Computed values

Calculations on lithium orthoniobate (Li₃NbO₄) (Pmn2₁) with PBEsol, of the electrons alone, at long wavelengths yield a refractive index of 1.805 and a birefringence of 0.073. With r2SCAN, of the electrons alone, at long wavelengths, we obtain for cesium chlorate (CsClO₃) (R3m) a refractive index of 1.560 and a birefringence of 0.101. When it is measured, the refractive index is 1.587 (powder, at 589 nm, in the basal plane, grain immersion in white light).